First-principles data

Formula; Symmetry; Theory; Average volume per atom [Å3/atom]; experiment
tetragonal VPt12Sn3; P4/mmm; r²SCAN; 16; -
trigonal Li2NiP2S6; P312; r²SCAN; 19; -
orthorhombic C16H20S2; C2221; r²SCAN+rVV10; 8; -
orthorhombic La4PdPt3; Pmm2; r²SCAN; 25; -
orthorhombic BaCu4Ge2; Cmmm; r²SCAN; 19; -
rhombohedral HfZr3Se8; R-3m; r²SCAN+rVV10; 26; -
orthorhombic Ni2GaGe3; C2221; r²SCAN; 14; -
tetragonal CaGdPt2; P4/mmm; r²SCAN; 21; -
orthorhombic TlInSnBr4; Cmcm; r²SCAN+rVV10; 38; -
trigonal SrHoIO6; P-31c; r²SCAN; 15; -
trigonal WMoTeSeS2; P3m1; r²SCAN+rVV10; 20; -
CsKAl2Cl8; R-3; r²SCAN+rVV10; 30; -
orthorhombic Cu2NiSiS4; Fmm2; r²SCAN; 17; -
orthorhombic YNi2Al; Pmmn; r²SCAN; 17; -
La4AuIn12; Im-3m; r²SCAN; 26; -
Hf3Zr3NiSn2; P-62m; r²SCAN; 21; -
MnFeB2; Pmc21; r²SCAN; 8; -
cubic Ba2NiSbO6; Fm-3m; r²SCAN+U; 13; -
tetragonal thulium nickel borocarbide (TmNi2B2C); I4/mmm; r²SCAN; 10; -
monoclinic TlPbFeBr5; C2/c; r²SCAN+U+rVV10; 35; -
orthorhombic Cs2(O2)(OH); Fmmm; r²SCAN; 21; -
orthorhombic La4In3Ga; Pmm2; r²SCAN; 32; -
tetragonal MoCrIr2; P4/mmm; r²SCAN; 14; -
ScCu2Zn4; I4/mmm; r²SCAN; 14; -
CuSeO3; Pbca; r²SCAN+U; 13; CuSeO3 (P-1): volume = 13.20 Å³/atom (diffraction)
Ti5MnCo6; Cmmm; r²SCAN; 13; -
monoclinic Sr3Zn2As4; C2/m; r²SCAN+rVV10; 25; -
tetragonal LaNi4P3; P4/mmm; r²SCAN; 15; -
monoclinic Cs3Fe2Br8; C2/m; r²SCAN+U+rVV10; 37; -
tetragonal Na4VSe4; P42/nmc; r²SCAN+rVV10; 25; -
orthorhombic CaMgPd; Pnma; r²SCAN; 22; -
Rb3NdAc2O6; C2/m; r²SCAN; 21; -